Formula  Space group  Case  Theory  Remark  Result  observed
double perovskite La<sub>2</sub>FeCoO<sub>6</sub>  R-3  Ge on the Co site (GeCo), 1 of 4 replaced  r2SCAN  -  unit-cell parameter a 5.509 Å; lattice parameter c 13.25 Å; average distance from the impurity site to the 6 nearest atoms 1.889 Å; relative change in mean atomic volume 1.142 %  -
NiSiSe  -  (100)-oriented film, thickness ≈ 8 Å, Te substituted for the outermost Se  MGGAC  -  ionization potential (IP) 4.84 eV  -
BaIrIn<sub>4</sub>  Pmma  Al on the In site (AlIn) (next to 2 Ir), 1 of 16 replaced  r²SCAN+SOC  doubtful: it includes the strain energy of another functional's geometry  substitution energy E<sub>sub</sub> -0.53 eV  -
PtPdTe<sub>3</sub>S  -  Au on the Pt site (AuPt) in a sheet, 1 of 4 replaced  r2SCAN  -  N(E) within ~0.4 eV of E<sub>F</sub> 0.431 states/eV per atom  -
MnReAu<sub>2</sub>Ga<sub>4</sub>  C2/m  -  MACE-MPA-0 (machine-learned potential)  -  largest normal-mode wavenumber at the simulation cell's Brillouin-zone center 214.3 cm⁻¹; ΔH<sub>mix</sub> relative to MnAuGa<sub>2</sub> (Pmma) and ReAuGa<sub>2</sub> (Pmma) -14.16 meV/atom  -
K2SrTa2O7  I4/mmm  -  HSE06  -  calculated maximum gap around the Fermi energy 3.632 eV; calculated electronic gap between occupied and empty levels 3.632 eV  optical gap 3.8 eV (roughly, at an unstated temperature, by diffuse reflectance, on a powder)
CdHg<sub>2</sub>S<sub>3</sub>  I-4m2  neutral Hg antisite on the S site (HgS) (next to 4 Hg), 30-atom supercell, referenced to the pure elements  r²SCAN+D4  -  E<sub>form</sub> 2.43 eV  -
CdZn<sub>5</sub>S<sub>3</sub>Se<sub>3</sub>  R3  neutral vacancy on the S sublattice (VS) (site 1 of 3), 24 atoms/cell  HSE06  -  calculated maximum gap around the Fermi energy 2.344 eV; calculated electronic gap between occupied and empty levels 2.344 eV  -
SrBiBS4  C2/m  (001) surface, 14.6 Å film  HSE06  -  calculated smallest valence-to-conduction band gap at the same k-point 2.897 eV  -
Ba<sub>2</sub>Ga<sub>3</sub>Si  P-6m2  -  r2SCAN  -  N(E) within ~0.2 eV of E<sub>F</sub> 0.527 states/eV per atom  -
SrCaAg<sub>2</sub>As<sub>2</sub>  P-3m1  (11-20) face, 8.9 Å thick  PBEsol  -  ionization potential (IP) 3.56 eV  -
orthorhombic CaGeO<sub>3</sub> perovskite  -  Sr on the Ca site (SrCa), 1 of 8 replaced  PBEsol  -  substitution energy E<sub>sub</sub> 0.41 eV  -
ZrVSb  I4/mmm  -  PBEsol  -  heat of formation -0.50 eV per atom  -
RhNaF6  Fm-3m, cubic  (001)-oriented surface, 8.3 Å film  LDA  doubtful: it includes the strain energy of another functional's geometry  specific surface energy 0.24 J m⁻²  -
ordered CdS<sub>0.5</sub>Se<sub>0.5</sub>  I2<sub>1</sub>2<sub>1</sub>2<sub>1</sub>  neutral vacancy on the Se sublattice (VSe) (site 2 of 2), 32-atom supercell, referenced to the pure elements  PET-MAD-S 1.6+D3(BJ) (machine-learned potential)  -  E<sub>form</sub> 3.06 eV  -
MoRhCo<sub>2</sub>  P3m1  (11-20) face, 8.0 Å thick  PBEsol  -  N(E) within ~0.2 eV of E<sub>F</sub> 1.318 states/eV per atom; spin polarization P close to the Fermi level -27.53 %; maximum atom-resolved spin moment 1.930 Bohr magnetons  -